Calculated properties

formula  space group  system  functional  remark  result  measured
Ni$_3$W$_4$  #8  (010) facet, 6.6-Å-thick slab  DFT-PBEsol  doubtful: the cell's symmetry or starting geometry may have kept it from a lower structure  work function 4.42 eV  -
CuPd$_2$Pt$_3$Rh$_3$Ti$_3$  #2  -  r²SCAN+SOC  -  calculated band gap 0.00 eV  -
FH$_4$K$_5$  #71  -  PET-MAD-S 1.6 (machine-learned potential)  -  volume 21.4 Å³ per atom  -
Hg$_3$Se$_4$Tl$_2$  #15  $\mathrm{S_{Se}}$ defect (site 1 of 2), site fraction 1/16  r²SCAN+D3(BJ)  -  calculated widest gap near the Fermi level 1.413 eV; calculated gap between filled and empty levels 1.413 eV  undoped Hg3Se4Tl2 (C2/c): optical gap 1.57 eV (at an unstated temperature)
titanium disulphide  #12  2D sheet, 1 ML  DFT-r2SCAN  -  electron affinity 5.77 eV  -
FeNbO$_6$Ta  #8  -  DFT-PBEsol  -  magnetic moment 0.44 μB per atom  -
Al$_4$CoRh$_3$  #123  neutral $\mathrm{Rh_{Al}}$ defect (8-fold site), 32-atom supercell  DFT-r2SCAN  -  density of states within about 0.4 eV of the Fermi level 0.341 states/eV per atom; spin polarisation near the Fermi level 12.24 %; net spin moment of the cell 3.231 μB; largest spin moment on one atom 0.703 μB  -
MoPdTi$_2$  #225  (110) facet, 8.8-Å-thick slab  DFT-PBEsol  -  work function 4.57 eV  -
delta-AuSn  -  $\mathrm{Cu_{Au}}$ defect, site fraction 1/16  DFT-HSE06  -  substitution energy 0.20 eV  -
Al$_3$Ga$_5$P$_8$  #6  -  DSH  -  calculated widest gap near the Fermi level 2.362 eV; calculated gap between filled and empty levels 2.362 eV  -
SbTeBr  P3m1  -  rVV10  -  hole mass (harmonic mean over directions) 0.469 m_e  -
GeNTi$_2$  #194  $\mathrm{W_{Ti}}$ defect, site fraction 1/16  optB86b-vdW  -  density of states within about 0.4 eV of the Fermi level 0.558 states/eV per atom  -
AuLaSi  #194  $\mathrm{Cu_{Au}}$ defect, dopant: Cu, 25%  DFT-r2SCAN  -  density of states within about 0.4 eV of the Fermi level 0.496 states/eV per atom  -
Mo$_2$Ru$_5$W  #42  -  DFT-PBEsol  -  density of states within about 0.4 eV of the Fermi level 0.852 states/eV per atom  -
BiCs$_4$Cu$_2$Sb  #38  neutral $\mathrm{Sb_{Bi}}$ defect, 32-site supercell, all Δμ = 0 relative to the elemental phases  PBEsol+D3(BJ)  doubtful: it includes the strain energy of another functional's geometry  formation energy -0.23 eV  -
VMo3Ge5Si3  Pm  Sn substituting for Ge (site 1 of 5), 1 in 10  rev-vdW-DF2  -  density of states within about 0.4 eV of the Fermi level 0.283 states/eV per atom  -
NbSSe$_3$W  #31  2D sheet, 3-layer  DFT-r2SCAN  -  density of states within about 0.2 eV of the Fermi level 0.411 states/eV per atom  -
V2S3  R-3c  (11-20) surface, 5.6 Å film  PBEsol+DMFT  -  largest lasting moment of a d shell in the paramagnet 0.905 μB; largest instantaneous moment of a d shell 2.016 μB; mass enhancement of the quasiparticles 1.910  -
GaRh$_6$V  #123  $\mathrm{Ru_{Rh}}$ defect (next to 8 Rh and 4 V), site fraction 1/24  DFT-HSE06  doubtful: it includes the strain energy of another functional's geometry  substitution energy 0.62 eV  -
Cs$_3$RbTe$_2$  #115  neutral $\mathrm{V_{Cs}}$ defect (site 2 of 3), 24-site supercell, all Δμ = 0 relative to the elemental phases  vdW-DF-C09  doubtful: it includes the strain energy of another functional's geometry  formation energy 3.06 eV  -
platinum monoboride  -  (100)-oriented slab, approx. thickness 8 Å, Ni instead of the outermost Pt  DFT-HSE06  doubtful  density of states within about 0.2 eV of the Fermi level 0.228 states/eV per atom  -
orthorhombic Al1 Bi1 O4  Cmmm, orthorhombic  neutral aluminum-on-bismuth antisite defect, 24-atom cell, μ_i = μ_i(pure element)  MACE-MPA-0 (machine-learned potential)  -  formation energy -2.91 eV  -
Al$_2$GaPSb$_2$  #8  neutral $\mathrm{Sb_{P}}$ defect, 30-atom supercell  DFT-HSE06  doubtful: the k-points may have missed a band edge, or a crossing of bands  calculated widest gap near the Fermi level 1.460 eV; calculated gap between filled and empty levels 1.460 eV  -
CoAl  P3m1  (11-20) surface, 8.0 Å film  HSE03  -  density of states within about 0.2 eV of the Fermi level 0.263 states/eV per atom; spin polarisation near the Fermi level 17.30 %; largest spin moment on one atom 2.045 μB  -
CoSn$_2$Y$_6$  #157  $\mathrm{Cd_{Sn}}$ defect, site fraction 1/6  DFT-r2SCAN  -  substitution energy 1.29 eV  -
Cd$_5$HgMg$_4$Te$_{10}$  #21  -  vdW-DF-cx  doubtful: it includes the strain energy of another functional's geometry  formation energy -0.48 eV per atom  -
As$_2$GaIn$_5$P$_4$  #115  $\mathrm{Ge_{P}}$ defect (next to 4 In), site fraction 1/8  r²SCAN+rVV10  -  calculated widest gap near the Fermi level 0.536 eV; calculated gap between filled and empty levels 0.000 eV  -
GeS$_4$Sc$_5$  -  (110)-oriented slab, film thickness ~12 Å, {210}-oriented with respect to the parent cubic axes, In in place of the outermost Sc  HSEsol+SOC  -  work function 4.38 eV  -
AuCuRh$_2$Sc$_4$  #166  $\mathrm{Pd_{Cu}}$ defect, site fraction 1/4  DFT-r2SCAN  -  substitution energy -1.23 eV  -
C$_2$CsNa  #57  neutral $\mathrm{H_{i}}$ defect, 32-site supercell, all Δμ = 0 relative to the elemental phases  DFT-r2SCAN  -  formation energy 1.62 eV  -
La3YLu4O12  Pm  -  DFT-PBEsol  -  energy of mixing from LaLuO3 and YLuO3 in the Pnma structure 5.243 meV/atom  -
Ag$_6$BaP$_2$  #123  neutral $\mathrm{V_{P}}$ defect, 36-atom supercell  DFT-PBEsol  -  density of states within about 0.4 eV of the Fermi level 0.284 states/eV per atom  -